Formula & Space group & Theory & Result & experimental value \\
\hline
HgBe3S3Se & P3m1 & MACE-MPA-0 (machine-learned potential) & elastic constant C44 32.03 GPa; Poisson's ratio (Hill average) 0.289; longitudinal speed of sound in a polycrystal 5.137 km/s; transverse speed of sound in a polycrystal 2.799 km/s; elastic Debye temperature 354.6 K & - \\
WTaCAl & R3m & MACE-MPA-0 (machine-learned potential) & elastic constant C44 29.66 GPa; Poisson's ratio (Hill average) 0.357; longitudinal speed of sound in a polycrystal 4.631 km/s; transverse speed of sound in a polycrystal 2.185 km/s; elastic Debye temperature 302.0 K & - \\
Co2PdPtCu4 & P4mm & EAM (force field) & elastic constant C44 76.91 GPa; Poisson's ratio (Hill average) 0.343; longitudinal speed of sound in a polycrystal 4.185 km/s; transverse speed of sound in a polycrystal 2.044 km/s; elastic Debye temperature 295.5 K & - \\
In5BN6 & R3 & MACE-MPA-0 (machine-learned potential) & elastic constant C44 50.39 GPa; Poisson's ratio (Hill average) 0.309; longitudinal speed of sound in a polycrystal 5.311 km/s; transverse speed of sound in a polycrystal 2.791 km/s; elastic Debye temperature 387.9 K & - \\
Ag2CuAl9 & P4/mmm & PET-OMat-S (machine-learned potential) & elastic constant C44 2.84 GPa; Poisson's ratio (Hill average) 0.456; longitudinal speed of sound in a polycrystal 4.437 km/s; transverse speed of sound in a polycrystal 1.259 km/s; elastic Debye temperature 168.6 K & - \\
L12 LaTl3 & Pm-3m & GGA-PBEsol & elastic constant C44 26.19 GPa; Poisson's ratio (Hill average) 0.307; longitudinal speed of sound in a polycrystal 2.665 km/s; transverse speed of sound in a polycrystal 1.406 km/s; elastic Debye temperature 154.3 K & - \\
GaAlP2 & P-4m2 & GFN1-xTB (tight binding) & elastic constant C44 49.79 GPa; Poisson's ratio (Hill average) 0.266; Vickers hardness (empirical estimate) 5.834 GPa; longitudinal speed of sound in a polycrystal 6.346 km/s; transverse speed of sound in a polycrystal 3.585 km/s; elastic Debye temperature 424.3 K & - \\
Sn2GeSi & P3m1 & PET-OMat-S (machine-learned potential) & elastic constant C44 26.99 GPa; Poisson's ratio (Hill average) 0.231; Vickers hardness (empirical estimate) 4.762 GPa; longitudinal speed of sound in a polycrystal 4.312 km/s; transverse speed of sound in a polycrystal 2.552 km/s; elastic Debye temperature 274.0 K & - \\
MgCdZn3S5 & R3m & MACE-MPA-0+D3(BJ) (machine-learned potential) & elastic constant C44 16.59 GPa; Poisson's ratio (Hill average) 0.355; longitudinal speed of sound in a polycrystal 5.040 km/s; transverse speed of sound in a polycrystal 2.389 km/s; elastic Debye temperature 289.4 K & - \\
MnFe2Pt9 & P4/mmm & MACE-MPA-0 (machine-learned potential) & elastic constant C44 113.5 GPa & - \\
Au & Fm-3m & WC & elastic constant C44 34.55 GPa; Poisson's ratio (Hill average) 0.435; longitudinal speed of sound in a polycrystal 3.271 km/s; transverse speed of sound in a polycrystal 1.105 km/s; elastic Debye temperature 145.2 K & C44 = 42 GPa (cubic, single crystal, 296.5 K), Poisson's ratio = 0.42 (fcc, as drawn), longitudinal speed of sound = 3.24 km/s (approximate), transverse speed of sound = 1.2 km/s (polycrystal, 295 K), Debye temperature = 165 K (low-temperature value) \\
MgCa2Zn2O5 & R3m & MACE-MPA-0 (machine-learned potential) & elastic constant C44 8.13 GPa & - \\